InSbBr₆ (C2) was studied in optB86b-vdW, where its V/N equals 32.5 A^3/atom. Na3C (P-3) was studied in r2SCAN+rVV10, where its V/N equals 29.7 A^3/atom. Within r2SCAN+rVV10, Be₂MgCl₆ (C2/c) is found to have a V/N of 20.2 A^3/atom. Within r²SCAN, PdZr₂H₂ (I4/mmm) is found to have a V/N of 12.9 A^3/atom. Within r2SCAN+rVV10, TiK₂GeSe₄ (Fddd) is found to have a V/N of 31.4 A^3/atom. As measured, CaTe (Fm-3m) has a volume of 31.93 Å³/atom (diffraction). calcium telluride (CaTe) (P6̄m2) (nonmagnetic calculation) was studied in r2SCAN+rVV10, where its V/N equals 32.7 A^3/atom. Experiment gives NaSbS2 (P-1) a volume of 23.95 Å³/atom (diffraction). monoclinic sodium antimony disulfide (C2/c) was studied in rev-vdW-DF2, where its V/N equals 23.8 A^3/atom. CuBaP (P2₁3) was studied in r2SCAN+rVV10, where its V/N equals 22.6 A^3/atom. Within r2SCAN+D4, BiLi₂SeBr₃ (P3m1) is found to have a V/N of 28.0 A^3/atom. SnRhNa (Pnma) was studied in GGA-PBEsol, where its V/N equals 20.5 A^3/atom. Experiment gives KGe3TaO9 (P-6c2) a volume of 15.25 Å³/atom (diffraction). Within r2SCAN+rVV10, KGe₃TaO₉ (P6̄c2) is found to have a V/N of 15.2 A^3/atom. Within rev-vdW-DF2, CuAsTe (P2₁/m) is found to have a V/N of 22.5 A^3/atom. Pb₂TlTe₂Br (Immm) was studied in r²SCAN, where its V/N equals 36.1 A^3/atom. Within r²SCAN, TlGeSbO₆ (P312) is found to have a V/N of 11.9 A^3/atom. Within r²SCAN, Sn₃CdK (I4mm) is found to have a V/N of 30.8 A^3/atom. In experiments on Sb2O3 (Fd-3m), the volume is 17.10 Å³/atom (diffraction). antimony(III) oxide (Sb₂O₃) (C2/c) (nonmagnetic calculation) was studied in r2SCAN+rVV10, where its V/N equals 16.1 A^3/atom. When LiIO3 (P63) is measured, the volume is 13.44 Å³/atom (diffraction). alpha-lithium iodate was studied in r2SCAN+rVV10, where its V/N equals 12.9 A^3/atom. TiSrN₂ (I4̄2d) was studied in r²SCAN, where its V/N equals 15.6 A^3/atom. Within r²SCAN, KBi(CO3)2 (C2/c) is found to have a V/N of 14.2 A^3/atom. GaMgBa (P4/nmm) was studied in GGA-PBEsol, where its V/N equals 29.3 A^3/atom. Within r²SCAN, PtNiBa₂N₂ (P4₂/mnm) is found to have a V/N of 19.7 A^3/atom. Cd2At2IO9(IO3) (P21) was studied in r2SCAN+D4, where its V/N equals 15.3 A^3/atom. Within r²SCAN, Nb₇AcBa₂O₁₇ (P2/m) is found to have a V/N of 13.7 A^3/atom. SnCuThH (P3m1) was studied in r²SCAN, where its V/N equals 18.1 A^3/atom. magnesium selenide (MgSe) (P6₃/mmc) was studied in HSE, where its V/N equals 24.6 A^3/atom. In experiments on TaS2 (Fmm2), the volume is 35.06 Å³/atom (diffraction). Within optB86b-vdW, 6R-tantalum disulfide (R3m) is found to have a V/N of 19.1 A^3/atom. Within r²SCAN, MgHoSiH (P4/nmm) is found to have a V/N of 16.2 A^3/atom. Mg₈Ca₁₃Te₇O₄₂ (R3) was studied in r²SCAN, where its V/N equals 11.7 A^3/atom. Within r2SCAN+rVV10, Cs2K2HgS2 (P3m1) is found to have a V/N of 40.4 A^3/atom. Within r²SCAN, Tc2SeS3 (Imm2) is found to have a V/N of 18.2 A^3/atom. Within r2SCAN+rVV10, MoSBr (F-43m) is found to have a V/N of 20.6 A^3/atom. ReSi₂O₁₅P₃ (P1̄) was studied in r2SCAN+rVV10, where its V/N equals 13.1 A^3/atom.